Formula, Symmetry, System, Method, Result, measured
K3P2Tl, "Ibam, #72", -, r²SCAN+rVV10, ρ 3.01 g/cm^3; cohesive energy (E_coh) 2.36 eV/atom, -
BaCoMnP2, "P4/nmm, #129", -, r²SCAN, max. atomic moment 3.59 μ_B; spontaneous magnetization 0.00 T; unsigned degree of spin polarisation at E_F 0.0 %; ferromagnetic stabilization energy relative to the lowest competing magnetic order -255 meV per magnetic atom, -
B2EuHfO6, "R-3, #148", -, "the Hubbard-I limit (on PBEsol, with multiplets scaled to measurement)", f-ion valence in the Hubbard-I approximation 2, -
tetragonal copper manganese arsenide, -, -, r²SCAN, average volume per atom 15.1 Å³/atom, -
BaIBr (barium bromide iodide), "Pnma, #62", -, HSE, calculated E_g 4.50 eV, optical gap = 5.35 eV (exciton peak in VUV luminescence excitation spectrum)
B2O3 (diboron trioxide), "P212121, #19", -, r²SCAN, E_form -2.47 eV/atom, "B2O3 (amorphous): formation enthalpy = -299.84 kcal/mol, or -2.6005 eV/atom (298 K, glass)"
As3BiSi6, "P-3m1, #164", -, r²SCAN+rVV10, E_form 0.00 eV/atom, -
BeMnNi, "P63/mmc, #194", -, r²SCAN, average volume per atom 10.5 Å³/atom, -
AlBeLiO3, "P63mc, #186", -, r²SCAN, ρ 3.29 g/cm^3; formation energy with respect to competing phases 26 meV/atom; cohesive energy (E_coh) 5.86 eV/atom, -
AsB2P, "I-42d, #122", -, r²SCAN, ρ 4.19 g/cm^3; formation energy with respect to competing phases 17 meV/atom; cohesive energy (E_coh) 4.95 eV/atom, -
AlAuTi, "F-43m, #216", -, HSE, calculated E_g 1.06 eV, -
tapiolite ferrous tantalate, -, -, GGA-PBE, net magnetization 0.00 Bohr magnetons per atom, -
LiPbPd, "Cmcm, #63", -, r²SCAN, average volume per atom 18.3 Å³/atom, -
spinel Cu2GeO4, I41/amd, -, r²SCAN, average volume per atom 10.8 Å³/atom, -
Ge2O6Sn, "P42/mnm, #136", -, GGA-PBEsol, ρ 6.44 g/cm^3, -
CsPb2Br5, Cmmm, -, HSE, calculated smallest valence-to-conduction band separation at the same k-point 2.58 eV, -
Pd3Hg3Pb4, Im-3m, -, r²SCAN, E_form -0.18 eV/atom, -
AuCsMgSe2, "Cccm, #66", -, "HSE06, on r²SCAN's cells", rate of change of the HSE06 band gap with pressure -182.2 meV per GPa, -
ordered RbI0.75Br0.25, "Cmmm, #65", -, HSE, calculated E_g 4.87 eV, -
AgF7Mg2, "P-1, #2", -, HSE, calculated smallest valence-to-conduction band separation at the same k-point 3.58 eV, -
CuAuI2, Cmme, -, r²SCAN+rVV10, net magnetization 0.00 Bohr magnetons per atom, -
Ca(BH4)2 (calcium tetrahydroborate), "P3121, #152", compare: structure, RPBE, RPBE band gap 6.22 eV, -
Hf3Mn2O13Ta2, "C2/m, #12", -, GGA-PBE, E_form -2.76 eV/atom, -
BiCuRaS3, "P4/nmm, #129", -, r²SCAN, E_form -0.99 eV/atom, -
Y2Pt3Ge5, Ibam, -, r²SCAN, average volume per atom 18.6 Å³/atom, -
LaSe4Tl, "P4/nbm, #125", -, HSE, calculated E_g 1.39 eV, -
alpha-tungsten silicide, -, -, GGA-PBE, E_form -0.34 eV/atom, formation enthalpy = -22 kcal/mol (C11 tetragonal)
BaCuGaLaO5, "Cc, #9", -, HSE, calculated smallest valence-to-conduction band separation at the same k-point 3.64 eV, -
CsN3OP2, "Imma, #74", -, r²SCAN+rVV10, formation energy with respect to competing phases 79 meV/atom, -
AcCl2F, P21/m, -, optB86b-vdW, net magnetization 0.00 Bohr magnetons per atom, -
Na2TeO4 (sodium tellurate(VI)), "Pbcn, #60", -, r²SCAN, net magnetization 0.00 Bohr magnetons per atom, -
Ag2CaLu2S5, "C2/m, #12", -, HSE06 with spin-orbit coupling, calculated E_g 2.37 eV, -